Simulation summary

- RuCoSi2, (100)-cut slab, roughly 9 Å in thickness, outermost Ru sites occupied by Pt: LDA calculated energy gap 0.00 eV
- MgCdZn2O4 (P3m1), (11-20) surface, 5.0 Å film: PBE CBM depth below vacuum 4.21 eV
- YSc2GaAlN5 (Cm): PET-MAD-S 1.6 (machine-learned potential) aggregate shear-wave velocity V_S 4.488 km/s, Debye temperature from elastic constants 664.7 K
- ordered Hf0.5Zr0.5Se1.5Te0.5 (Pm), nanosheet, layer count 2: r²SCAN+rVV10 (remark: doubtful) DOS near E_F (about ±0.2 eV) 0.067 states/eV per atom
- ReSTe (I-4m2), neutral antisite rhenium on the sulfur sublattice, 24-site supercell: WC (remark: doubtful: the moment doesn't fit the electron count, so bands are partly filled on this k-mesh) total spin moment per cell 2.672 μ_B, maximum local spin moment 1.998 μ_B
- InGaSe2 (P63mc), sheet, 1 layer: HSE06@PBE (remark: doubtful) CBM depth below vacuum 3.94 eV
- VSnS4 (C2/m), nanosheet, layer count 2: PBE+D3(BJ) DOS near E_F (about ±0.2 eV) 0.393 states/eV per atom, spin polarization near E_F 71.08 %, maximum local spin moment 0.806 μ_B
- MgCdZn2S4 (R3m): PET-OMAD-S (machine-learned potential) ΔH_f -0.90 eV per atom
- Ca2NBr (R-3m), neutral Br interstitial, under +2.25% of biaxial strain in the (0001) plane (on the ordered crystal's own axes), 28-atom cell: r2SCAN total spin moment per cell 1 μ_B, maximum local spin moment 0.527 μ_B
- (11-20) Ga2AlSb3 surface (P3m1), 6.6 Å thick layer: PBE (remark: doubtful: the gap is so narrow that the bands may be crossed or inverted) calculated energy gap 0.10 eV
- HfSTe (P3m1): r²SCAN+rVV10+SOC (remark: doubtful: it includes the strain energy of another functional's geometry) ΔH_f -1.40 eV per atom
- calcium oxide (I4/mmm), neutral Li interstitial defect (Li_i), +3% biaxial (001) strain, 32-atom supercell, O-rich conditions: r2SCAN energy of formation 2.72 eV
- PbFCl-type CaFBr, neutral Br vacancy (V_Br), periodic cell with 24 atoms: LDA calculated largest spacing between adjacent energy levels near the Fermi level 3.459 eV, calculated occupied-unoccupied gap 0.000 eV
- Ta2VS6, nanosheet: r2SCAN (remark: doubtful: it includes the strain energy of another functional's geometry) mixing energy relative to isostructural TaS2 and VS2 sheets -14.14 meV/atom
- LiCrSi2O6 (C2/c): HSE06 calculated largest spacing between adjacent energy levels near the Fermi level 4.977 eV, calculated occupied-unoccupied gap 4.977 eV, maximum local spin moment 2.421 μ_B; vs observed: LiCrSi2O6 (P21/c): ordered moment = 2.06 μB (for Cr, by neutron diffraction)
- α-Al2O3 (R-3c): LDA calculated largest spacing between adjacent energy levels near the Fermi level 5.751 eV, calculated occupied-unoccupied gap 5.751 eV; vs observed: band gap = 8.7 eV (α, single crystal)
- (100) AgNiIn surface (I4mm), 9.4 Å thick layer: LDA DOS near E_F (about ±0.2 eV) 0.548 states/eV per atom
- Zr5C2N3 (R-3m): PBEsol DOS near E_F (about ±0.4 eV) 0.253 states/eV per atom
- (0001) beta-silicon nitride surface, 5.9 Å thick layer: PBE surface energy σ 2.58 J/m^2; vs observed: Si3N4 (phase not stated): mean surface energy = 1.8 J/m² (powder, clean, not oxidised)
- BC2N (P2221): MACE-MPA-0 (machine-learned potential) cell volume per atom 6.0 Å^3/atom
- CoPt2NiSi2 (R3m): PBEsol ΔH_f -0.54 eV per atom
- Hf3S5Se (Cm): rVV10 (remark: doubtful) electron effective mass m* 0.54 m_e
- HfTi2N3 (P-3m1), W incorporated on the Hf sublattice (W_Hf), substitution level 1/4: vdW-DF-cx DOS near E_F (about ±0.4 eV) 0.400 states/eV per atom
- In2Si2O7 (C2/m), (110) surface, 5.1 Å film: PBE+D3(BJ) IP 7.38 eV